With TASK, we obtain for the (100) silver copper sulfide surface (No. 62) (15.9 Å film) a computed minimum direct band gap of 0.637 eV. In the lab, bulk AgCuS (room-temperature orthorhombic (beta), Cmc21) shows a band gap of 1.25 eV (powder, 300 K, diffuse reflectance).